DFT results

[HISS] Mn4Ir7Ge6 (#229) (remark: not the ground state): density of states within about 0.4 eV of the Fermi level = 0.236 states/eV per atom, spin polarisation near the Fermi level = 61.30 %, largest spin moment on one atom = 4.513 μB; vs lab value: ordered moment = 4.11 μB (for Mn, 10 K, neutron powder diffraction)
[hybrid DFT (HSE06)] SnGe3S2Se2 (11-20) (#160), slab thickness = 5.9 Å: calculated smallest direct gap = 1.088 eV